r2SCANh gives KAgN2O6 (space group R3) an average volume per atom of 13.9 A^3/atom. In experiments on KAgN2O6 (P21/c), the volume is 14.08 Å³/atom (diffraction).
HSE06 gives Li2GeC3Br4 (space group P-3m1) a calculated electronic band gap of 0.00 eV.
HSE06 predicts that Ca3Cu2O4Cl2 (space group I4/mmm) has a bandgap calculated with the HSE06 hybrid functional of 2.71 eV. Experiment gives it a band gap of 1.4 eV (single crystal, 77 K, scanning tunnelling spectroscopy).
HSE06 gives NbAcBa2O6 (space group P21/c) a calculated electronic band gap of 4.64 eV.
r²SCAN predicts that Na2TiO3 (space group I4122) has a crystal density of 2.79 g cm⁻³ and a cohesive energy of 4.96 eV/atom. When Na2TiO3 (phase not stated) is measured, the density is 3.19 g/cm³.
r²SCAN predicts that Ru2MgTb3 (space group P4/mmm) has a crystal density of 8.61 g cm⁻³, an energy relative to competing phases of -11 meV atom⁻¹ and a density of states at the Fermi level of 0.57 per eV per atom.
HSE06 predicts that Zn2SiS4 (space group Pmn21) has a calculated minimum direct band gap of 4.36 eV.
r2SCAN0 predicts that NaLiCl2 (space group I41/amd) has a calculated electronic band gap of 8.19 eV.
PBE gives BeCaGe (space group P4/nmm) an incompressibility of 57 GPa.
r²SCAN predicts that Mn3CaSi2 (space group P6/mmm) has a net magnetic moment μ of 0.00 Bohr magnetons per atom.
r2SCAN+rVV10 gives LiRb2As (space group Cmcm) an average volume per atom of 33.1 A^3/atom.
r²SCAN gives CuBiOTe (space group P4/nmm) a crystal density of 8.84 g cm⁻³, an energy relative to competing phases of 19 meV atom⁻¹ and a cohesive energy of 3.42 eV/atom.
HSE06 gives Ca2MgTeO6 (space group P21/c) a calculated minimum direct band gap of 5.33 eV.
PBE gives CoScAs (space group Pnma) a crystal density of 6.54 g cm⁻³, an energy relative to competing phases of 9 meV atom⁻¹, a cohesive energy of 4.95 eV/atom and a density of states at the Fermi level of 0.63 per eV per atom.
HSE06 gives TaCu3Se3S (space group R3m) an E_form of -0.69 eV/atom.
r2SCAN+rVV10 gives FeCoPt2 (space group Pmmn) a crystal density of 15.60 g cm⁻³, an energy relative to competing phases of 19 meV atom⁻¹, a cohesive energy of 5.81 eV/atom and a density of states at the Fermi level of 0.46 per eV per atom.
r²SCAN gives IrLi4Cs2O6 (space group P-3m1) an average volume per atom of 13.2 A^3/atom.
r²SCAN gives MnRuO4 (space group I41md) a maximum atomic magnetic moment μ_max of 2.49 Bohr magnetons and a saturation magnetization of 0.00 T.
HSE06 predicts that HfLu2O4S (space group Cmcm) has a calculated electronic band gap of 4.37 eV.
G0W0 from r2SCAN, before the exciton gives M-NbYO4 a calculated G0W0 band gap without excitonic effects of 5.68 eV.
r2SCAN+rVV10 gives Pb(OH)Cl (space group C2/m) a net magnetic moment μ of 0.00 Bohr magnetons per atom.
r²SCAN gives HoHSe (space group P-6m2) (remark: 4f moments left out) a net magnetic moment μ of 0.00 Bohr magnetons per atom.
r²SCAN gives Fe3Co4S8 (space group P222) an E_form of -0.48 eV/atom.
optB86b-vdW predicts that 1T-ZrS2 (space group P-3m1) has a crystal density of 3.83 g cm⁻³ and an energy relative to competing phases of -40 meV atom⁻¹. As measured, it has a density of 3.87 g/cm³ (C6 (CdI2 type), 298 K).